Calculated properties

Q: What does DFT (LDA) give for monoclinic C₁₄H₂₄Ge₂ (C2/m) (remark: doubtful)?
A: The directionally averaged hole effective mass (harmonic mean) is 7.135 m0.

Q: What does DFT-r2SCAN give for rhombohedral C₂Nb₄Pb (R3̄m)?
A: The near-Fermi-level density of states (DOS, window half-width ≈ 0.2 eV) is 0.640 states/eV per atom.

Q: What does mTASK give for hexagonal MoSe₂ (P6̄m2) (external pressure of 0.5 GPa)?
A: The 50th-percentile optical transition energy is 4.409 eV.

Q: What does rev-vdW-DF2 give for α-NbO₂ (+1% equibiaxial strain in (001))?
A: The V/N is 12.0 Å³/atom.
Experiment gives unstrained NbO2 (I41/a) a volume of 11.71 Å³/atom (diffraction).

Task: estimate the DFT-PBEsol result for tetragonal BaO₃Ti (P4mm) (+1.8% shear, axes [100] and [001]).
Answer: strong-absorption edge at α = 10 × 10⁴ cm⁻¹ 2.808 eV, spectral reflectance at 589 nm 22.40 %, refractive index at 589 nm 2.797, absorption index k at 589 nm 0.001, refractive index at 193 nm 2.158 and absorption index k at 193 nm 0.731
Measurements on unstrained BaO3Ti (P4mm) find a refractive index of 2.4 (average index).

Task: estimate the PET-OMat-S (machine-learned potential) result for Ca2CoPdZn (Imm2).
Answer: lowest Γ-point phonon frequency excluding acoustic modes (imaginary reported as negative) 92.23 cm⁻¹

Task: estimate the DFT-r2SCAN result for Zr5CdPb3 (P63/mcm) (+1% biaxial strain in the (0001) plane).
Answer: strain component in the direction normal to (0001) -0.500 %

Task: estimate the PET-MAD-S 1.6 (machine-learned potential) result for tetragonal GaLi₂Se₄Tl (I4̄2m) (remark: without LO-TO splitting).
Answer: ω_max(Γ) 355 cm⁻¹

Task: estimate the DFT-PBEsol result for triclinic CdCu₂SnTe₄ (P1) (remark: doubtful: it relaxed to a cell whose proportions differ from the given one's by over 8%).
Answer: V/N 29.5 Å³/atom

Q: What does BLYP give for tetragonal Bi₂Ca₅O₂ (P4/mmm)?
A: The computed band gap is 0.75 eV.

Q: What does DFT-r2SCAN give for rhombohedral O₂SiV (R3̄m)?
A: The heat of formation is -1.84 eV/atom.

Q: What does optB88-vdW give for trigonal AlCu₂GaO₄ (P3̄m1) (+0.8% equibiaxial strain in (0001))?
A: The conduction-band effective mass is 0.53 m0.